{"formula": "sodium lanthanum titanate", "sg": "P4/mmm, no. 123", "xc": "PBEsol0", "calculated minimum direct band gap [eV]": 4.339}
{"formula": "BiSbS3", "case": "sheet, +1.5% uniaxial strain in its plane, at right angles to a shortest lattice vector, other dimensions held", "xc": "GGA-PBEsol", "calculated minimum direct band gap [eV]": 1.152}
{"formula": "2H-cuprous aluminate", "xc": "GW (G0W0@PBE)", "calculated minimum direct band gap [eV]": 3.015}
{"formula": "KO₂Sc", "sg": "R3̄m, no. 166", "case": "uniaxial strain ∥ [11̄00]: -1.5%", "xc": "GGA-PBEsol", "calculated minimum direct band gap [eV]": 4.045}
{"formula": "AlGaSb₂", "sg": "P3m1, no. 156", "xc": "GGA-PBE", "remark": "doubtful: the gap is so narrow that the bands may be crossed or inverted", "calculated minimum direct band gap [eV]": 0.064}
{"formula": "Al₂AsIn₄P₅", "sg": "Pm, no. 6", "xc": "RPBE", "calculated minimum direct band gap [eV]": 0.916}
{"formula": "cubic aluminum arsenide", "case": "under uniaxial strain of +4.5% in the [001] direction, other dimensions fixed", "xc": "PBE+D3(BJ)", "calculated minimum direct band gap [eV]": 1.588, "measured": "unstrained AlAs (zincblende, F-43m): smallest direct gap 3.02 eV (300 K, earlier measurement quoted from literature)"}
{"formula": "SiO2", "sg": "C2", "xc": "r²SCAN", "calculated minimum direct band gap [eV]": 6.528, "measured": "SiO2 (P42/mnm): optical gap 8.75 eV (single crystal, 290 K, optical absorption threshold)"}
{"formula": "CdO₃Zn₂", "sg": "I4̄m2, no. 119", "xc": "HSE06@PBE", "calculated minimum direct band gap [eV]": 1.710}
{"formula": "MoO₆S", "sg": "Pmn2₁, no. 31", "xc": "HSE06", "remark": "doubtful: the gap is so narrow that the bands may be crossed or inverted", "calculated minimum direct band gap [eV]": 0.563}
{"formula": "C₂PtRb₂", "sg": "P3̄m1, no. 164", "xc": "HSE06@PBE", "calculated minimum direct band gap [eV]": 1.852}
{"formula": "Al₂LaO₆Y", "sg": "Imm2, no. 44", "case": "shear strain of +1.8% between the [001] and [100] directions", "xc": "HSE06@PBE", "calculated minimum direct band gap [eV]": 6.124}